formula, symmetry, method, mean atomic volume [Å3/atom], measured
tetragonal YNiBi2, P4/nmm, DFT (r2SCAN), 24.1, -
tetragonal Ti3Ir2Pt, P4/mmm, DFT (r2SCAN), 15.1, -
monoclinic Ba4Au2Zn, Cm, DFT (r2SCAN), 39.2, -
orthorhombic Y4MnSn8, Pmm2, DFT (r2SCAN), 25.7, -
orthorhombic Sr6In5Al, Cmmm, DFT (r2SCAN), 32.9, -
rhombohedral Sr3N2 (strontium nitride), R-3, DFT (r2SCAN), 23.9, -
tetragonal LaYPd4Si4, P4/mmm, DFT (r2SCAN), 17.6, -
trigonal ScRhSb2, P-3m1, DFT (r2SCAN), 22.2, -
Sb2O3(TeO3)2, P21/c, DFT (r2SCAN), 14.0, -
Fe5Ge, Cmmm, DFT (r2SCAN), 12.1, -
tetragonal CrPd6Te, P4/mmm, DFT (r2SCAN), 15.7, -
orthorhombic C4H4AgN3O2, Pca21, r2SCAN+rVV10, 10.1, "volume = 10.76 Å³/atom (294 K, diffraction)"
hexagonal Ca3IrAl3Ge2, P-62m, DFT (r2SCAN), 20.1, -
hexagonal TiNbSnC, P63mc, DFT (r2SCAN), 15.3, -
Ba2Cu2Ga, R-3m, r2SCAN+rVV10, 29.9, -
tetragonal RuPtIn2, P4/mmm, DFT (r2SCAN), 16.9, -
triclinic Ti4VO8, P1, r2SCAN+U, 11.5, -
Yb2CdPb, Fm-3m, DFT (r2SCAN), 27.3, -
triclinic C10H10O4, P-1, r2SCAN+rVV10, 8.5, "volume = 9.59 Å³/atom (133 K, diffraction)"
SrZn2AlSi, Imm2, DFT (r2SCAN), 19.6, -
triclinic C6H7NO2, P-1, r2SCAN+rVV10, 8.5, "volume = 9.00 Å³/atom (153 K, diffraction)"
hexagonal Mg2Ni, -, DFT (r2SCAN), 16.7, volume = 17.25 Å³/atom (diffraction)
monoclinic YBeF5, C2/c, DFT (r2SCAN), 15.3, -
tetragonal Pt9AgZn2, P4/mmm, DFT (r2SCAN), 15.1, -
monoclinic Cs4AgI2Cl, P2/m, r2SCAN+rVV10, 51.1, -
monoclinic K2CaZn2O4, C2/m, DFT (r2SCAN), 15.3, -
Ba3Al2Ge4, C2/m, DFT (r2SCAN), 27.1, -
La6Rh2C, P21/c, DFT (r2SCAN), 28.3, -
rhombohedral Ba3GdInS6, R-3c, r2SCAN+rVV10, 26.6, "volume = 26.42 Å³/atom (153 K, diffraction)"
tetragonal YHfNi2, P4/mmm, DFT (r2SCAN), 17.5, -
tetragonal AgAlI4, I-4, r2SCAN+rVV10, 38.4, -
rhombohedral Pt2CuIn4, R-3m, DFT (r2SCAN), 20.8, -